Calculated properties

TeZr₂ (space group C2/m) / r2SCAN meta-GGA / shear modulus G 33.0 GPa / Young modulus 89.4 GPa / ν 0.35 / calculated density 7.34 g/cm3 / bulk modulus (K) 101 GPa / universal anisotropic index 3.4
Fe₂Ni₇ (space group P3̄1m) / r2SCAN meta-GGA / shear modulus G 90.2 GPa / Young modulus 236 GPa / ν 0.31 / calculated density 8.91 g/cm3 / bulk modulus (K) 207 GPa / universal anisotropic index 1.3
Ca₅MgZn₄ (space group P4/mmm) / r2SCAN meta-GGA / shear modulus G 22.8 GPa / Young modulus 55.7 GPa / ν 0.22 / calculated density 3.14 g/cm3 / bulk modulus (K) 33.8 GPa / universal anisotropic index 0.94
CaY2Ag2Al7 (space group R-3m) / r2SCAN meta-GGA / shear modulus G 58.0 GPa / Young modulus 141 GPa / ν 0.22 / calculated density 4.39 g/cm3 / bulk modulus (K) 83.8 GPa / universal anisotropic index 0.03
BrNTh (space group P4/nmm) / r²SCAN+rVV10 / shear modulus G 40.0 GPa / Young modulus 98.1 GPa / ν 0.23 / calculated density 8.52 g/cm3 / bulk modulus (K) 41.7 GPa / universal anisotropic index 3.7
BiCoS (space group P213) / r2SCAN meta-GGA / shear modulus G 76.8 GPa / Young modulus 187 GPa / ν 0.22 / calculated density 9.43 g/cm3 / bulk modulus (K) 109 GPa / universal anisotropic index 0.11
Ga₃Sc₄Sn (space group Pmm2) / r2SCAN meta-GGA / shear modulus G 49.1 GPa / Young modulus 123 GPa / ν 0.25 / calculated density 5.04 g/cm3 / bulk modulus (K) 81.0 GPa / universal anisotropic index 0.62
MgRh4Zn2Ga (space group P4/mmm) / r2SCAN meta-GGA / shear modulus G 87.3 GPa / Young modulus 225 GPa / ν 0.29 / calculated density 9.69 g/cm3 / bulk modulus (K) 179 GPa / universal anisotropic index 0.23
NbCo2Ru (space group P4/mmm) / r2SCAN meta-GGA / shear modulus G 116 GPa / Young modulus 294 GPa / ν 0.27 / calculated density 9.85 g/cm3 / bulk modulus (K) 210 GPa / universal anisotropic index 0.70
BaMoO₈P₂ (space group P1̄) / r²SCAN+U / shear modulus G 37.3 GPa / Young modulus 94.3 GPa / ν 0.26 / calculated density 4.12 g/cm3 / bulk modulus (K) 56.2 GPa / universal anisotropic index 0.96
AgRuF5 (space group C2/c) / r2SCAN meta-GGA / shear modulus G 12.1 GPa / Young modulus 31.0 GPa / ν 0.28 / calculated density 4.49 g/cm3 / bulk modulus (K) 16.4 GPa / universal anisotropic index 3.4
O₅PRbV (space group P2₁2₁2₁) / r²SCAN+U / shear modulus G 18.4 GPa / Young modulus 47.6 GPa / ν 0.29 / calculated density 3.26 g/cm3 / bulk modulus (K) 37.5 GPa / universal anisotropic index 1.1
NiPTa₄ (space group P4/mcc) / r2SCAN meta-GGA / shear modulus G 124 GPa / Young modulus 316 GPa / ν 0.28 / calculated density 14.6 g/cm3 / bulk modulus (K) 235 GPa / universal anisotropic index 0.02
Be₂F₈K₂Sr (space group R3̄m) / r2SCAN meta-GGA / shear modulus G 22.4 GPa / Young modulus 58.4 GPa / ν 0.30 / calculated density 3.28 g/cm3 / bulk modulus (K) 49.5 GPa / universal anisotropic index 0.35
AuI₄K (space group P2₁/c) / r²SCAN+rVV10 / shear modulus G 5.5 GPa / Young modulus 14.7 GPa / ν 0.34 / calculated density 5.34 g/cm3 / bulk modulus (K) 14.6 GPa / universal anisotropic index 1.1
Ta2V3Rh (space group P63/mmc) / r2SCAN meta-GGA / shear modulus G 95.0 GPa / Young modulus 251 GPa / ν 0.32 / calculated density 11.4 g/cm3 / bulk modulus (K) 230 GPa / universal anisotropic index 0.01
Ba4Ag3Sn (space group Pmm2) / r2SCAN meta-GGA / shear modulus G 12.0 GPa / Young modulus 30.9 GPa / ν 0.29 / calculated density 5.49 g/cm3 / bulk modulus (K) 24.3 GPa / universal anisotropic index 0.14
AuCaScZn (space group P4mm) / r2SCAN meta-GGA / shear modulus G 35.0 GPa / Young modulus 88.8 GPa / ν 0.27 / calculated density 6.78 g/cm3 / bulk modulus (K) 63.5 GPa / universal anisotropic index 0.30
cubic CaTiO3 (space group Pm-3m) / r2SCAN meta-GGA / shear modulus G 117 GPa / Young modulus 292 GPa / ν 0.25 / calculated density 3.95 g/cm3 / bulk modulus (K) 195 GPa / universal anisotropic index 0.06; vs expt.: CaTiO3 (Pnma): density = 4.1 g/cm³ (293 K), bulk modulus = 170 GPa (in situ X-ray diffraction equation of state); CaTiO3 (perovskite, Pnma): shear modulus = 104 GPa (isotropic aggregate value), Poisson's ratio = 0.25
MnTaTe₄ (space group P3̄m1) / r²SCAN+rVV10 / shear modulus G 15.6 GPa / Young modulus 40.0 GPa / ν 0.28 / calculated density 7.56 g/cm3 / bulk modulus (K) 26.2 GPa / universal anisotropic index 3.8
CuMgZnZr (space group F4̄3m) / r2SCAN meta-GGA / shear modulus G 53.8 GPa / Young modulus 137 GPa / ν 0.27 / calculated density 6.09 g/cm3 / bulk modulus (K) 100 GPa / universal anisotropic index 0.79
Ba₂Ga₅Ir₂ (space group P4/mmm) / r2SCAN meta-GGA / shear modulus G 27.3 GPa / Young modulus 70.9 GPa / ν 0.30 / calculated density 7.15 g/cm3 / bulk modulus (K) 52.6 GPa / universal anisotropic index 4.5
Ni₆SiY₁₂ (space group Im3̄) / r2SCAN meta-GGA / shear modulus G 24.8 GPa / Young modulus 65.6 GPa / ν 0.32 / calculated density 5.34 g/cm3 / bulk modulus (K) 60.7 GPa / universal anisotropic index 0.02
Mg₂NiSn₂ (space group C2/m) / r2SCAN meta-GGA / shear modulus G 14.6 GPa / Young modulus 40.3 GPa / ν 0.38 / calculated density 5.53 g/cm3 / bulk modulus (K) 55.6 GPa / universal anisotropic index 6.5